1. Au2Ag3Pd3In2 (Pm), Pm order with 58% unlike pairs: GGA-PBEsol cell volume per atom 17.0 Å3/atom
2. Fe2Pt3Ni3 intermetallic (P-4m2, No. 115): AM05 magnetic moment 1.18 Bohr magnetons per atom
3. TaAg3 (Pm-3m): WC near-Fermi-level density of states (DOS, window half-width ≈ 0.2 eV) 1.859 states/eV per atom, mean Fermi velocity ⟨vF⟩ 2.170 10⁵ m/s
4. sulfur (P3221, No. 154): PBE+D3(BJ) (remark: without LO-TO splitting) highest-frequency Γ mode without LO–TO splitting 464 cm^-1 [measured: S (orthorhombic (rhombic), Fddd): highest zone-centre phonon 477 cm⁻¹ (100 K, Raman-active Ag internal mode, Raman scattering)]
5. Hf2N2Te (P-3m1): GGA-PBEsol elastic tensor component C33 243.4 GPa, elastic tensor component C44 86.13 GPa, ν_VRH 0.285, longitudinal sound speed in the polycrystalline material 4.897 km s⁻¹, S-wave velocity of the polycrystalline material 2.687 km s⁻¹, Debye temperature (elastic) 354.5 K
6. TiSiO4 (P4122): GGA-PBE ΔEf -2.90 eV atom⁻¹
7. Hf3Ru3BiAsP (P-6, No. 174), under 5 GPa: RPBE near-Fermi-level density of states (DOS, window half-width ≈ 0.2 eV) 0.439 states/eV per atom
8. WMoTe4 (P-6m2): LDA (remark: doubtful) harmonic average of the effective mass of holes over crystal directions 1.194 m₀
9. GeSi2C2 (R3m, No. 160): MS2 near-Fermi-level density of states (DOS, window half-width ≈ 0.2 eV) 0.122 states/eV per atom
10. Zr2TaNbN4 (P2/m), at 8 GPa: MS2 near-Fermi-level density of states (DOS, window half-width ≈ 0.2 eV) 0.345 states/eV per atom
11. layered hexagonal aluminum nitride (P63/mmc, No. 194), (10-10) in-plane biaxial strain of +1.5%: r²SCAN (remark: without LO-TO splitting) highest-frequency Γ mode without LO–TO splitting 704 cm^-1 [measured: AlN (F-43m): highest zone-centre phonon 646 cm⁻¹ (film, infrared spectroscopic ellipsometry)]
12. ZrSnGe4Si2O16 (Cm), -2.4% uniaxial strain along [001], other dimensions held: r²SCAN harmonic average of the effective mass of holes over crystal directions 1.454 m₀, elastic strain energy 9.187 meV atom⁻¹, longitudinal stress in uniaxial tension (+) or compression (−) -12.15 GPa
13. magnesium cadmium zinc sulfide MgCdZn2S4 (P3m1, No. 156), (0001) in-plane biaxial strain of +1%: HSE calculated direct band gap 2.649 eV
14. VMo3STe7 (P3m1): r2SCAN+rVV10 near-Fermi-level density of states (DOS, window half-width ≈ 0.4 eV) 0.262 states/eV per atom, spin polarisation near the Fermi level -3.54 %, largest local spin magnetic moment μ_spin 1.106 Bohr magnetons
15. PdAg2Sn (Fm-3m): GGA-PBE (remark: doubtful: the cell is unstable against strain in DFT) elastic tensor component C11 81.95 GPa, elastic tensor component C12 100.9 GPa, elastic tensor component C44 49.83 GPa
16. lithium niobium bismuth oxide Li2NbBiO6 (R3, No. 146), [1-100] axis strained uniaxially by -0.8%: GGA-PBEsol cell volume per atom 11.8 Å3/atom